Q: What does r²SCAN+rVV10 give for CuZnAuSnS4 (I-4)?
A: The volume is 20.8 Å³/atom.

Q: What does DFT (r2SCAN) give for ErPdSn (P-62m) (non-spin-polarized)?
A: The volume is 21.2 Å³/atom.

Task: estimate the hybrid DFT (HSE06) result for Zn3WN4 (Pmn2_1).
Answer: volume 12.3 Å³/atom

Q: What does DFT (r2SCAN) give for Sr3Lu4O9 (R3)?
A: The volume is 15.5 Å³/atom.

Q: What does DFT (r2SCAN) give for ordered ZrSb0.5As0.5 (R3m)?
A: The volume is 22.4 Å³/atom.

Q: What does r²SCAN+U give for GaZr7Mo8O32 (C2)?
A: The volume is 10.5 Å³/atom.

Task: estimate the DFT (PBEsol) result for body-centered cubic niobium metal.
Answer: volume 17.5 Å³/atom
Experimentally, Nb (Im-3m) has a volume of 18.56 Å³/atom (diffraction).

Task: estimate the DFT (r2SCAN) result for Dy5SiS5 (C2/m).
Answer: volume 23.7 Å³/atom